Computed values

Calculations on Zn4SSeTe2 (Amm2) with DFT (PBE) yield a calculated largest spacing between adjacent energy levels near the Fermi level of 0.826 eV and a calculated energy gap between occupied and unoccupied states of 0.826 eV.
Calculations on V_O[0] (site 2 of 6) in β′-MoO3 (simulation box of 32 atoms) with DFT-LDA yield a calculated largest spacing between adjacent energy levels near the Fermi level of 1.063 eV and a calculated energy gap between occupied and unoccupied states of 0.000 eV. In experiments on undoped MoO3 (Pnma), the optical gap is 3.05 eV.
With HSEsol, we obtain for V_P[0] (site 1 of 2) in Al7P2As5 (R3m) (simulation box of 56 atoms) (remark: doubtful) a calculated largest spacing between adjacent energy levels near the Fermi level of 0.616 eV, a net spin magnetisation per cell of 0.500 μ_B and a highest spin moment of any atom of 0.036 μ_B.
Calculations on Bi2Se3 (Pnma) with DFT-LDA yield a calculated largest spacing between adjacent energy levels near the Fermi level of 0.827 eV and a calculated energy gap between occupied and unoccupied states of 0.827 eV. As measured, Bi2Se3 (tetradymite type, R-3m) has a band gap of 0.28 eV.
With r2SCAN meta-GGA, we obtain for a neutral Al vacancy (site 3 of 3) in Al3Ta3N8 (Pm) (42-atom cell) (remark: doubtful) a calculated largest spacing between adjacent energy levels near the Fermi level of 0.475 eV.
Calculations on BaZnOS (Cmcm) with HSE06@PBE yield a calculated largest spacing between adjacent energy levels near the Fermi level of 3.497 eV and a calculated energy gap between occupied and unoccupied states of 3.497 eV. In experiments on it, the optical gap is 3.9 eV (give or take 0.3, at an unstated temperature, by diffuse-reflectance spectroscopy).
With PBE0@PBE, we obtain for WMo3Te8 (Pmm2) a calculated largest spacing between adjacent energy levels near the Fermi level of 1.772 eV and a calculated energy gap between occupied and unoccupied states of 1.772 eV.
Calculations on Al_Co[0] in cobalt blue (CoAl2O4) (simulation box of 28 atoms) with r2SCAN meta-GGA (remark: doubtful: the moment doesn't fit the electron count, so bands are partly filled on this k-mesh) yield a calculated largest spacing between adjacent energy levels near the Fermi level of 1.444 eV and a calculated energy gap between occupied and unoccupied states of 0.000 eV. Experiment gives CoAl2O4 (Fd-3m) a band gap of 3.9 eV (powder, nanostructure, diffuse reflectance).
With HSE06@PBE, we obtain for Si2GeN4 (P1) a calculated largest spacing between adjacent energy levels near the Fermi level of 5.301 eV and a calculated energy gap between occupied and unoccupied states of 5.301 eV.
Calculations on a neutral Se vacancy (7-fold site) in K2Se3 (Cc) (30-atom cell) with HSE06@PBE yield a calculated largest spacing between adjacent energy levels near the Fermi level of 1.575 eV and a calculated energy gap between occupied and unoccupied states of 1.575 eV.
Calculations on Ga_i[0] in GaAs (I-4m2) (-3% biaxial strain in the (001) plane, 32-atom supercell) with r2SCAN meta-GGA yield a calculated largest spacing between adjacent energy levels near the Fermi level of 0.856 eV and a calculated energy gap between occupied and unoccupied states of 0.000 eV. Experimentally, undoped GaAs (sphalerite, F-43m) has a band gap of 1.43 eV (at Γ).
Calculations on γ-CuI (F-43m) with PBEsol+D3(BJ) yield a calculated largest spacing between adjacent energy levels near the Fermi level of 0.759 eV and a calculated energy gap between occupied and unoccupied states of 0.759 eV. As measured, it has a band gap of 2.95 eV (298 K).
Calculations on GeSi3 (P3m1) with HSE06@PBE yield a calculated largest spacing between adjacent energy levels near the Fermi level of 0.724 eV and a calculated energy gap between occupied and unoccupied states of 0.724 eV.
Calculations on Ag substituting for Zn in ZnInGaTe4 (I-4) (1 in 5) with DFT (PBEsol) yield a calculated largest spacing between adjacent energy levels near the Fermi level of 0.911 eV and a calculated energy gap between occupied and unoccupied states of 0.000 eV.
With HSE06@PBE, we obtain for Hf_Zr in cubic perovskite BaZrO3 (sublattice concentration 1/8) a calculated largest spacing between adjacent energy levels near the Fermi level of 5.012 eV and a calculated energy gap between occupied and unoccupied states of 5.012 eV. Experiment gives undoped BaZrO3 (cubic perovskite, Pm-3m) a band gap of 5.3 eV.
With rev-vdW-DF2, we obtain for Cd_Ga (site 1 of 2) in defect chalcopyrite ZnGa2Te4 (I-4) (sublattice concentration 1/10) a calculated largest spacing between adjacent energy levels near the Fermi level of 0.926 eV and a calculated energy gap between occupied and unoccupied states of 0.000 eV. As measured, undoped ZnGa2Te4 (defect chalcopyrite, I-4) has a band gap of 1.35 eV (298 K).
With HSE06@PBE, we obtain for CsHSO4 (P21/c) a calculated largest spacing between adjacent energy levels near the Fermi level of 7.561 eV and a calculated energy gap between occupied and unoccupied states of 7.561 eV.
With r2SCAN meta-GGA, we obtain for a neutral Mg vacancy in Mg2Si (Fm-3m) (24-atom cell) a calculated largest spacing between adjacent energy levels near the Fermi level of 0.527 eV and a calculated energy gap between occupied and unoccupied states of 0.000 eV. In experiments on undoped Mg2Si (Fm-3m), the band gap is 0.78 eV (0 K).
With PW91, we obtain for Hf3ZrS5Se3 (Pm) a calculated largest spacing between adjacent energy levels near the Fermi level of 0.448 eV and a calculated energy gap between occupied and unoccupied states of 0.448 eV.
With HSE06@PBE, we obtain for HfZrO4 (Pc) a calculated largest spacing between adjacent energy levels near the Fermi level of 5.702 eV and a calculated energy gap between occupied and unoccupied states of 5.702 eV.
Calculations on Ag_Sr in B1 SrO (x_Ag = 25%) with DFT-LDA yield a calculated largest spacing between adjacent energy levels near the Fermi level of 0.949 eV and a calculated energy gap between occupied and unoccupied states of 0.000 eV. In experiments on undoped SrO (Fm-3m), the band gap is 5.7 eV.
Calculations on V_Al[0] (next to 3 As and 1 P) in Al2PAs (P3m1) (simulation box of 36 atoms) with r2SCAN meta-GGA (remark: doubtful: the moment doesn't fit the electron count, so bands are partly filled on this k-mesh) yield a calculated largest spacing between adjacent energy levels near the Fermi level of 1.634 eV and a calculated energy gap between occupied and unoccupied states of 0.000 eV.
With DFT (PBEsol), we obtain for Nb_Pb[0] in Pb2AlNbO6 (Pm) (simulation box of 30 atoms) (remark: doubtful: the moment doesn't fit the electron count, so bands are partly filled on this k-mesh) a calculated largest spacing between adjacent energy levels near the Fermi level of 1.603 eV and a calculated energy gap between occupied and unoccupied states of 0.000 eV.
Calculations on GeSi5N8 (Pm) with DFT (PBE) yield a calculated largest spacing between adjacent energy levels near the Fermi level of 4.111 eV and a calculated energy gap between occupied and unoccupied states of 4.111 eV.
With DFT (PBE), we obtain for Mg_Li in RbLi2H3 (P-3m1) (sublattice concentration 1/8) a calculated largest spacing between adjacent energy levels near the Fermi level of 2.520 eV and a calculated energy gap between occupied and unoccupied states of 0.000 eV.
Calculations on NaAgCl2 (P3m1) with HSE06 hybrid DFT yield a calculated largest spacing between adjacent energy levels near the Fermi level of 3.544 eV and a calculated energy gap between occupied and unoccupied states of 3.544 eV.
Calculations on V_Al[0] (site 2 of 2) in GaAl4N5 (C2/m) (simulation box of 30 atoms) with DFT (PBE) yield a calculated largest spacing between adjacent energy levels near the Fermi level of 3.495 eV and a calculated energy gap between occupied and unoccupied states of 0.000 eV.
With HSE06@PBE, we obtain for fluorite SrF2 a calculated largest spacing between adjacent energy levels near the Fermi level of 9.390 eV and a calculated energy gap between occupied and unoccupied states of 9.390 eV.
With HSE06@PBE, we obtain for In4Se3S (P3m1) a calculated largest spacing between adjacent energy levels near the Fermi level of 1.080 eV and a calculated energy gap between occupied and unoccupied states of 1.080 eV.
Calculations on SbPO5 (C2/c) with mBJ yield a calculated largest spacing between adjacent energy levels near the Fermi level of 4.670 eV and a calculated energy gap between occupied and unoccupied states of 4.670 eV.
With r2SCAN meta-GGA, we obtain for V_Cd[0] (next to 3 S and 1 Se) in Cd2SSe (P3m1) (simulation box of 36 atoms) a calculated largest spacing between adjacent energy levels near the Fermi level of 1.437 eV and a calculated energy gap between occupied and unoccupied states of 0.000 eV.
With DFT (PBE), we obtain for V_As[0] in AlAs (Imm2) (-1.6% biaxial strain in the (110) plane, 32-atom supercell) (remark: doubtful: the moment doesn't fit the electron count, so bands are partly filled on this k-mesh) a calculated largest spacing between adjacent energy levels near the Fermi level of 0.597 eV and a calculated energy gap between occupied and unoccupied states of 0.000 eV. When undoped AlAs (F-43m) is measured, the band gap is 2.17 eV (indirect, approximate).